{"formula": "CRuTi", "sg": "Pmn2₁", "xc": "DFT-r2SCAN", "cell parameter a [Å]": 3.022, "lattice parameter b [Å]": 4.975, "cell length c [Å]": 4.739, "calculated density [g cm⁻³]": 7.503, "⟨dNN⟩ [Å]": 2.051}
{"formula": "SnPtS3Se", "sg": "C2/m", "xc": "revM11", "calculated Eg [eV]": 5.98}
{"formula": "CdPPt₅", "sg": "P4/mmm", "xc": "DFT-r2SCAN", "cell parameter a [Å]": 3.935, "cell length c [Å]": 7.101, "calculated density [g cm⁻³]": 16.90, "⟨dNN⟩ [Å]": 2.531}
{"formula": "GeSbSe₃", "sg": "R3̄", "case": "+1% [11̄00] uniaxial strain", "xc": "r2SCAN+D3(BJ)", "calculated direct gap Eg,dir [eV]": 0.335}
{"formula": "AgH₆Rb₂Rh", "sg": "P3̄m1", "case": "biaxially strained by -1.5% in the (0001) plane", "xc": "DFT-PBEsol", "lowest zone-centre optic mode frequency (negative when imaginary) [cm-1]": 23.94, "mean electronic dielectric constant ε∞": 3.852, "direction-averaged n(0)": 1.963, "birefringence Δn (ne − no)": 0.481}
{"formula": "ordered Mg₀.₅Hg₀.₅Te", "sg": "I4̄2d", "case": "at 2 gigapascals", "xc": "DD-RSH-CAM", "calculated direct gap Eg,dir [eV]": 1.936}
{"formula": "Mo₂N", "sg": "P3̄1m", "xc": "DFT-PBEsol", "V/N [A^3/atom]": 12.0, "experimental value": "Mo2N (I41/amd): volume 11.76 Å³/atom (diffraction)"}
{"formula": "Bi₂S₂Te", "sg": "C2/m", "xc": "r2SCAN+D3(BJ)", "cell parameter a [Å]": 7.196, "lattice parameter b [Å]": 4.155, "cell length c [Å]": 9.946, "calculated density [g cm⁻³]": 7.015, "⟨dNN⟩ [Å]": 2.842, "average distance from S to its 3 nearest neighbors [Å]": 2.748}
{"formula": "Ag₂BaSe₂", "sg": "I4/mmm", "xc": "PET-OMAD-S (machine-learned potential)", "V/N [A^3/atom]": 23.9}
{"formula": "KRhSe2", "sg": "R-3m", "xc": "DFT-PBEsol", "remark": "doubtful", "static k value": 14.7}
{"formula": "Br₆PdRa", "sg": "R3̄m", "xc": "optB86b-vdW", "V/N [A^3/atom]": 30.2}
{"formula": "BaCu₂In", "sg": "R3̄m", "xc": "DFT-r2SCAN", "formation energy from the elements [eV atom⁻¹]": -0.20}